Crystal  Space group  System  measured  Functional  Remark  Result
FeCo5Ga6  Immm, #71  -  -  PET-OMat-S (machine-learned potential)  -  G_VRH 75.63 GPa; Hill-averaged Young's modulus 197.9 GPa; isotropic Poisson ratio (VRH) 0.309; aggregate compressional wave velocity V_P 5.548 km s⁻¹; speed of sound (shear waves, polycrystal) 2.918 km s⁻¹; θ_D^el 424.6 K
Y5Sc3Bi6As2  R-3m  -  -  PET-OMAD-S+D3(BJ) (machine-learned potential)  -  G_VRH 40.82 GPa; Hill-averaged Young's modulus 103.1 GPa; elastic tensor component C11 124.2 GPa; elastic tensor component C12 37.36 GPa; elastic tensor component C13 56.07 GPa; elastic tensor component C33 105.4 GPa
CuHg2AlSe4  I-42m, #121  -  -  PET-OMat-S (machine-learned potential)  -  G_VRH 19.27 GPa; Hill-averaged Young's modulus 51.29 GPa; elastic tensor component C11 65.30 GPa; elastic tensor component C12 41.09 GPa; elastic tensor component C13 43.74 GPa; elastic tensor component C33 68.47 GPa
In2CoNiSn2  R3m, #160  -  -  MACE-MPA-0 (machine-learned potential)  -  G_VRH 40.00 GPa; Hill-averaged Young's modulus 102.7 GPa; elastic tensor component C11 131.5 GPa; elastic tensor component C12 52.54 GPa; elastic tensor component C13 53.09 GPa; elastic tensor component C33 131.1 GPa
VPd3  P63/mmc, #194  -  VPd3 (I4/mmm): shear modulus 75.5 GPa (ultrasonic sound velocities at 10 MHz)  PBEsol  -  G_VRH 76.34 GPa; Hill-averaged Young's modulus 204.8 GPa; elastic tensor component C11 343.2 GPa; elastic tensor component C12 155.5 GPa; elastic tensor component C13 142.0 GPa; elastic tensor component C33 368.6 GPa
V6MoFe  Cmmm, #65  -  -  MACE-MPA-0 (machine-learned potential)  -  G_VRH 67.00 GPa; Hill-averaged Young's modulus 182.3 GPa; ΔE (vs. P4/mmm phase) -9.51 meV per atom; isotropic Poisson ratio (VRH) 0.360; aggregate compressional wave velocity V_P 6.562 km s⁻¹; speed of sound (shear waves, polycrystal) 3.069 km s⁻¹
CdAl2Te4  P-42m, #111  -  -  r²SCAN  -  G_VRH 17.42 GPa; Hill-averaged Young's modulus 44.66 GPa; elastic tensor component C11 51.78 GPa; elastic tensor component C12 35.00 GPa; elastic tensor component C13 22.77 GPa
HfCoPdIn  P-43m, #215  -  -  MACE-MPA-0 (machine-learned potential)  -  G_VRH 37.83 GPa; Hill-averaged Young's modulus 104.0 GPa; max. Γ phonon freq. (computed cell) 181.6 cm-1; E − E(F-43m ordering) -41.80 meV per atom; isotropic Poisson ratio (VRH) 0.374
Ti5WMn4  P4/mmm  -  -  MACE-MPA-0 (machine-learned potential)  -  G_VRH 51.07 GPa; Hill-averaged Young's modulus 138.8 GPa; elastic tensor component C11 255.2 GPa; elastic tensor component C12 118.8 GPa; elastic tensor component C13 115.8 GPa; elastic tensor component C33 270.4 GPa
CaPdP  Pmc21, #26  -  -  PET-OMat-S (machine-learned potential)  -  G_VRH 39.49 GPa; Hill-averaged Young's modulus 101.5 GPa; max. Γ phonon freq. (computed cell) 400.1 cm-1; isotropic Poisson ratio (VRH) 0.286; aggregate compressional wave velocity V_P 5.203 km s⁻¹; speed of sound (shear waves, polycrystal) 2.850 km s⁻¹
MgCdZnTe3  P63mc, #186  -  -  MACE-MPA-0 (machine-learned potential)  -  G_VRH 14.31 GPa; Hill-averaged Young's modulus 38.10 GPa; elastic tensor component C11 57.88 GPa; elastic tensor component C12 30.79 GPa; elastic tensor component C13 22.93 GPa; elastic tensor component C33 69.80 GPa
KNbN2  Fd-3m, #227  -  -  PBEsol  -  G_VRH 23.37 GPa; Hill-averaged Young's modulus 64.94 GPa; elastic tensor component C11 114.4 GPa; elastic tensor component C12 89.42 GPa; elastic tensor component C44 35.49 GPa
Mg2GaAl2  P2/m, #10  -  -  PET-MAD-S 1.6 (machine-learned potential)  -  G_VRH 14.71 GPa; Hill-averaged Young's modulus 40.44 GPa; isotropic Poisson ratio (VRH) 0.375; aggregate compressional wave velocity V_P 4.872 km s⁻¹; speed of sound (shear waves, polycrystal) 2.179 km s⁻¹; θ_D^el 276.9 K
Mg2Cd2S3Se  P4/mmm, #123  -  -  MACE-MPA-0 (machine-learned potential)  -  G_VRH 36.01 GPa; Hill-averaged Young's modulus 92.41 GPa; elastic tensor component C11 122.5 GPa; elastic tensor component C12 46.36 GPa; elastic tensor component C13 46.19 GPa; elastic tensor component C33 116.5 GPa
LaFeGa3  I4mm, #107  -  -  PET-OMat-S (machine-learned potential)  doubtful: it relaxed to a cell whose proportions differ from the given one's by over 8%  G_VRH 23.55 GPa; Hill-averaged Young's modulus 63.19 GPa; elastic tensor component C11 110.7 GPa; elastic tensor component C12 20.29 GPa; elastic tensor component C13 63.91 GPa; elastic tensor component C33 92.47 GPa
alpha-oxygen (O)  -  started as C2/m  -  LDA  -  G_VRH 2.69 GPa; Hill-averaged Young's modulus 7.32 GPa; largest single-site spin moment (m_max) 1.000 μ_B; isotropic Poisson ratio (VRH) 0.357
Zn2SnSe4  I-42m  -  -  r²SCAN  -  G_VRH 22.43 GPa; Hill-averaged Young's modulus 56.09 GPa; elastic tensor component C11 53.41 GPa; elastic tensor component C12 25.34 GPa; elastic tensor component C13 30.19 GPa
ZrTa6C7  C2/m, #12  -  -  PET-MAD-S 1.6 (machine-learned potential)  -  G_VRH 146.8 GPa; Hill-averaged Young's modulus 368.7 GPa; isotropic Poisson ratio (VRH) 0.256; aggregate compressional wave velocity V_P 5.830 km s⁻¹; speed of sound (shear waves, polycrystal) 3.339 km s⁻¹; θ_D^el 491.2 K
CrRu8  I4/mmm, #139  -  -  PET-OMat-S (machine-learned potential)  -  G_VRH 141.7 GPa; Hill-averaged Young's modulus 362.2 GPa; elastic tensor component C11 503.1 GPa; elastic tensor component C12 95.85 GPa; elastic tensor component C13 216.6 GPa; elastic tensor component C33 385.5 GPa
ZrTeFI  P1  -  -  PET-MAD-S 1.6+D3(BJ) (machine-learned potential)  -  G_VRH 19.48 GPa; Hill-averaged Young's modulus 49.53 GPa; max. Γ phonon freq. (computed cell) 383.2 cm-1; relative energy taking the R3m atomic ordering with 40% unlike-species pairs as zero 13.94 meV per atom; isotropic Poisson ratio (VRH) 0.271
HfTa3Zn8  P3m1, #156  -  -  MACE-MPA-0 (machine-learned potential)  -  G_VRH 72.07 GPa; Hill-averaged Young's modulus 186.3 GPa; elastic tensor component C11 249.9 GPa; elastic tensor component C12 103.0 GPa; elastic tensor component C13 103.2 GPa; elastic tensor component C33 228.6 GPa
V5AgC2  Immm  -  -  PET-MAD-S 1.6 (machine-learned potential)  -  G_VRH 94.36 GPa; Hill-averaged Young's modulus 246.4 GPa; isotropic Poisson ratio (VRH) 0.306; aggregate compressional wave velocity V_P 6.999 km s⁻¹; speed of sound (shear waves, polycrystal) 3.702 km s⁻¹; θ_D^el 543.4 K
ZnSiO3  Amm2  on the lattice of ZnGeO3  -  SevenNet-0 (machine-learned potential)  -  G_VRH 34.61 GPa; Hill-averaged Young's modulus 85.05 GPa; isotropic Poisson ratio (VRH) 0.229; aggregate compressional wave velocity V_P 5.561 km s⁻¹; speed of sound (shear waves, polycrystal) 3.298 km s⁻¹; θ_D^el 443.2 K
Sr2LuAsO6  C2/m, #12  -  -  MACE-MPA-0 (machine-learned potential)  -  G_VRH 55.80 GPa; Hill-averaged Young's modulus 148.5 GPa; isotropic Poisson ratio (VRH) 0.331; aggregate compressional wave velocity V_P 5.733 km s⁻¹; speed of sound (shear waves, polycrystal) 2.882 km s⁻¹; θ_D^el 410.5 K
Al5N3As2  C2, #5  -  -  r²SCAN  -  G_VRH 77.11 GPa; Hill-averaged Young's modulus 194.4 GPa; isotropic Poisson ratio (VRH) 0.261; calculated Vickers hardness (empirical relation) 11.64 GPa; aggregate compressional wave velocity V_P 7.920 km s⁻¹
RbKTiCl6  I-4, #82  -  -  PBEsol  -  G_VRH 7.13 GPa; Hill-averaged Young's modulus 18.26 GPa; elastic tensor component C11 25.01 GPa; elastic tensor component C12 6.58 GPa; elastic tensor component C13 10.52 GPa
RuAu7  I4/mmm, #139  -  -  SevenNet-0 (machine-learned potential)  doubtful  G_VRH 13.21 GPa; Hill-averaged Young's modulus 38.35 GPa; max. Γ phonon freq. (computed cell) 140.9 cm-1; isotropic Poisson ratio (VRH) 0.452; aggregate compressional wave velocity V_P 2.943 km s⁻¹; speed of sound (shear waves, polycrystal) 0.874 km s⁻¹
LiLuTe2  R-3m, #166  -  -  PET-OMAD-S+D3(BJ) (machine-learned potential)  -  G_VRH 24.82 GPa; Hill-averaged Young's modulus 62.48 GPa; elastic tensor component C11 68.99 GPa; elastic tensor component C12 21.19 GPa; elastic tensor component C13 32.55 GPa; elastic tensor component C33 82.93 GPa
Ga2In4As3Sb3  P3m1, #156  -  -  PBEsol  -  G_VRH 24.91 GPa; Hill-averaged Young's modulus 64.00 GPa; elastic tensor component C11 85.00 GPa; elastic tensor component C12 30.92 GPa; elastic tensor component C13 28.69 GPa; elastic tensor component C33 100.2 GPa
KLaHf2O6  P4/mmm, #123  -  -  r²SCAN  -  G_VRH 101.6 GPa; Hill-averaged Young's modulus 257.2 GPa; elastic tensor component C11 349.9 GPa; elastic tensor component C12 76.54 GPa; elastic tensor component C13 105.0 GPa
strontium hexafluoroplumbate(IV)  R-3, #148  -  -  r²SCAN  -  G_VRH 23.28 GPa; Hill-averaged Young's modulus 60.67 GPa; elastic tensor component C11 90.08 GPa; elastic tensor component C12 35.18 GPa; elastic tensor component C13 20.58 GPa
cadmium silicon diarsenide  Ama2, #40  -  -  MACE-MPA-0 (machine-learned potential)  -  G_VRH 14.38 GPa; Hill-averaged Young's modulus 39.56 GPa; isotropic Poisson ratio (VRH) 0.376; aggregate compressional wave velocity V_P 3.915 km s⁻¹; speed of sound (shear waves, polycrystal) 1.745 km s⁻¹; θ_D^el 199.1 K